C$_{12}$H$_{32}$N$_2$O$_9$ (C2, monoclinic) by HSE03 => calculated direct band gap 6.529 eV
ordered Cd$_{0.8}$Hg$_{0.2}$Se$_{0.4}$Te$_{0.6}$ (R3m, rhombohedral), +3.6% uniaxial strain along [11-20] by HSE => calculated direct band gap 0.642 eV, strain energy per atom 5.378 meV/atom, axial stress under uniaxial loading (tensile positive) 1.522 GPa
BaCuBiS$_3$ (P2$_1$/m, monoclinic), -0.75% uniaxial strain along [010] by HSE => calculated direct band gap 1.931 eV
CdHg4STe4 (Imm2), on the lattice of MgHg4STe4 by HSE => calculated direct band gap 0.158 eV
Cs4RbKAs2 (P-6m2) by HSE => calculated direct band gap 0.707 eV
C2H6Cl2SO (P21), at 6 GPa by r2SCAN+D4 => calculated direct band gap 2.813 eV
In3AlGaP2As3 (Pm), -0.8% uniaxial strain along [001] by HSE => calculated direct band gap 1.073 eV, strain energy per atom 0.580 meV/atom, axial stress under uniaxial loading (tensile positive) -0.167 GPa
Sr5SSe4 (Immm) by GLLB-SC => calculated direct band gap 4.625 eV
montroydite (HgO) (Pnma), -0.8% uniaxial strain along [010] by LDA (VWN) => calculated direct band gap 1.434 eV
ordered Hg$_{0.6}$Zn$_{0.4}$S (I-4m2, tetragonal), +1% uniaxial strain along [001] by GGA-PBEsol => calculated direct band gap 0.198 eV
C$_4$H$_2$N$_{10}$O$_7$ (Pc, monoclinic), at 1.5 GPa by HSE06+D3(BJ) (remark: doubtful: the cell isn't fully relaxed) => calculated direct band gap 3.491 eV, hole conductivity effective mass (directional harmonic mean) 2.760 m0
SrBi$_2$O$_6$ (P-31m, trigonal), at 2.5 GPa by DD-RSH-CAM => calculated direct band gap 4.245 eV
MgGaInSe$_2$STe (P1, triclinic) by r²SCAN => calculated direct band gap 1.860 eV
CdZnSe2 (P3m1), -1.2% biaxial strain in the (0001) plane by HSE => calculated direct band gap 1.454 eV [expt.: unstrained CdZnSe2 (alloy, F-43m): band gap 2.1 eV (experimental value quoted from Adachi's 2009 compilation)]
NaAlSiSe$_4$ (I-4, tetragonal) by rSCAN => calculated direct band gap 3.485 eV
C$_{12}$F$_8$N$_4$S$_2$ (C2/m, monoclinic), at 3 GPa by HSE06+D3(BJ) => calculated direct band gap 1.295 eV
In2Al6Sb5As3 (P3m1), -1.5% biaxial strain in the (0001) plane by HSE (remark: doubtful: the run may have ended in a false, metastable or unconverged electronic or spin state) => calculated direct band gap 0.330 eV, optical transition energy (median) 4.319 eV
C$_6$H$_6$BrN (P2$_1$/m, monoclinic), at 6 GPa by HSE06+D3(BJ) => calculated direct band gap 4.528 eV
In3Al3P2As4 (P3m1) by r2SCANh => calculated direct band gap 1.507 eV, optical transition energy (median) 4.978 eV
Cd$_2$ZnS$_3$ (Cc, monoclinic) by HSE => calculated direct band gap 2.310 eV
ordered GaTe$_{0.5}$Se$_{0.5}$ (P-3m1, trigonal), at 4 GPa by TASK => calculated direct band gap 1.248 eV [expt.: GaTe0.5Se0.5 (alloy, monoclinic, C2/m): band gap 1.8 eV (nanostructure, photoluminescence)]
chalcopyrite CdSnP$_2$ (I-42d, tetragonal), -2% biaxial strain in the (100) plane by vdW-DF2 => calculated direct band gap 0.501 eV [expt.: unstrained CdSnP2 (I-42d): band gap 1.17 eV]
Li7TaO6 (R3) by DSH => calculated direct band gap 8.011 eV, optical transition energy (median) 13.10 eV
XeF$_2$ (I4/mmm, tetragonal) by LDA => calculated direct band gap 2.317 eV
Ca2AuO2Cl (R-3m), -2% biaxial strain in the (0001) plane by GGA-PBEsol => calculated direct band gap 2.953 eV
rock salt TlCl, -1% biaxial strain in the (110) plane by AM05 => calculated direct band gap 2.385 eV [expt.: unstrained TlCl (Pm-3m): smallest direct gap 3.42 eV]
C$_6$H$_9$FO$_4$ (P2$_1$2$_1$2$_1$, orthorhombic), at 4 GPa by GW (G₀W₀@r2SCAN) => calculated direct band gap 7.679 eV
C18H12IN3O3 (P-1) by r2SCAN+D3(BJ)-ATM => calculated direct band gap 2.240 eV
TiSTe (P3m1, trigonal), +3.6% biaxial strain in the (0001) plane, other dimensions held by HSE06+D3(BJ) => calculated direct band gap 0.413 eV
Ge$_2$SiN$_4$ (I-42d, tetragonal), +2% uniaxial strain along [001] by GGA-PBEsol => calculated direct band gap 2.682 eV
CsKS (Pnma) by HSE => calculated direct band gap 3.459 eV
In$_3$BP$_4$ (Amm2, orthorhombic) by HSE => calculated direct band gap 0.726 eV